Calculated properties

InGaAsSb (space group R3m) by r2SCAN meta-GGA → density of states at the Fermi level 0.068 states/eV per atom
InP (space group P4/nmm), sheet, 1 layer by DFT-LDA (remark: doubtful) → density of states at the Fermi level 0.250 states/eV per atom
L12 FeNi3(1 1 1) surface (space group Pm-3m), 6.0 Å thick layer by GGA-PBEsol (remark: doubtful) → density of states at the Fermi level 1.042 states/eV per atom, spin polarisation of the electronic states near the Fermi level -40.67 %
fluorite-type NiSi2(1 1 1) surface, 9.3 Å thick layer by GGA-PBE → density of states at the Fermi level 0.356 states/eV per atom
CdI2-type PtSe2 by PBE+D3(BJ) → density of states at the Fermi level 0.278 states/eV per atom, mean Fermi velocity ⟨vF⟩ 3.986 10⁵ m/s
BaSnGe2(0 0 1) surface (space group Cmcm), 10.4 Å thick layer by GGA-PBE → density of states at the Fermi level 0.187 states/eV per atom
Ni2GeSi (space group P21/m), (001) surface, 11.5 Å film by GGA-PBE → density of states at the Fermi level 0.426 states/eV per atom
MoN, (11-20) thin film, ~7 Å thick, outermost Mo replaced by Nb by r2SCAN meta-GGA → density of states at the Fermi level 0.540 states/eV per atom
Cu4Al(0001) surface (space group R-3m), 10.4 Å thick layer by revPBE (remark: doubtful) → density of states at the Fermi level 0.332 states/eV per atom
fcc Ag by GGA-PBEsol → density of states at the Fermi level 0.264 states/eV per atom, mean Fermi velocity ⟨vF⟩ 14.22 10⁵ m/s
AuCuAl4 (space group Cmme), (110) surface, 4.4 Å film by DFT-LDA (remark: doubtful) → density of states at the Fermi level 0.753 states/eV per atom
MnP-type PtSi(0 1 0) surface, 3.6 Å thick layer by optB88-vdW (remark: doubtful) → density of states at the Fermi level 0.613 states/eV per atom
SnCuO2 (space group P4mm), sheet, 2 layers by DFT-LDA (remark: doubtful) → density of states at the Fermi level 0.264 states/eV per atom
γ-TiCu(1 0 0) surface, 6.2 Å thick layer by WC → density of states at the Fermi level 1.010 states/eV per atom
WMoTe4 (space group Pm), nanosheet, thickness of 2 layers by optB88-vdW → density of states at the Fermi level 0.185 states/eV per atom
NbW2Mo2 (space group Fmmm), (010) surface, 9.0 Å film by PW91 → density of states at the Fermi level 0.790 states/eV per atom
TaNbN2 (space group P-6m2) by GGA-PBE → density of states at the Fermi level 0.191 states/eV per atom, mean Fermi velocity ⟨vF⟩ 4.531 10⁵ m/s
CdSiS3 (space group P3m1), sheet, 2 layers by PBEsol+D3+SOC → density of states at the Fermi level 0.308 states/eV per atom
Si2CGe (space group R3m) by RPBE → density of states at the Fermi level 0.223 states/eV per atom, mean Fermi velocity ⟨vF⟩ 8.234 10⁵ m/s
VCoCu(0 1 0) surface (space group Imm2), 3.5 Å thick layer by GGA-PBEsol → density of states at the Fermi level 1.275 states/eV per atom
hexagonal Ag2O by GGA-PBEsol → density of states at the Fermi level 0.686 states/eV per atom, mean Fermi velocity ⟨vF⟩ 3.583 10⁵ m/s
fcc Co by GGA-PBEsol → density of states at the Fermi level 1.264 states/eV per atom, mean Fermi velocity ⟨vF⟩ 3.626 10⁵ m/s, spin polarisation of the electronic states near the Fermi level -74.71 %, highest spin magnetic moment among all atomic sites 1.670 Bohr magnetons; vs observed: Co (cubic close-packed (fcc), nanocrystalline, Fm-3m): ordered moment 1.8 μB (film, 21.6 nm, for Co, 300 K, SQUID magnetometry)
TlGaTeS (space group R3m) by PBEsol+D3(BJ)-ATM → density of states at the Fermi level 0.241 states/eV per atom
TaNbC2(11-20) surface (space group P-6m2), 9.2 Å thick layer by GGA-PBE → density of states at the Fermi level 0.353 states/eV per atom
RuCuAl2(1 1 0) surface (space group P4/mmm), 6.4 Å thick layer by DFT-LDA (remark: doubtful) → density of states at the Fermi level 0.398 states/eV per atom
W2Re, (001) thin film, thickness ≈ 13 Å, indexed as {110} in the underlying cubic cell, V substituted for the outermost W by GGA-PBEsol → density of states at the Fermi level 0.841 states/eV per atom
TaSe2 (space group P63/mmc), nanosheet, thickness 1 layer by DFT-LDA → density of states at the Fermi level 0.886 states/eV per atom
fluorite-type CoSi2(1 1 1) surface (space group Fm-3m), 15.5 Å thick layer by r2SCAN meta-GGA → density of states at the Fermi level 0.453 states/eV per atom
HfSeTe (space group P3m1) by rev-vdW-DF2 → density of states at the Fermi level 0.235 states/eV per atom, mean Fermi velocity ⟨vF⟩ 3.723 10⁵ m/s
MnCo2(0001) surface (space group P-3m1), 6.0 Å thick layer by WC (remark: doubtful) → density of states at the Fermi level 1.497 states/eV per atom
rocksalt TiN(1 1 0) surface (space group Fm-3m), 5.9 Å thick layer by GGA-PBEsol → density of states at the Fermi level 0.464 states/eV per atom
NiSi (space group Pmmn) by GGA-PBEsol → density of states at the Fermi level 0.272 states/eV per atom, mean Fermi velocity ⟨vF⟩ 5.844 10⁵ m/s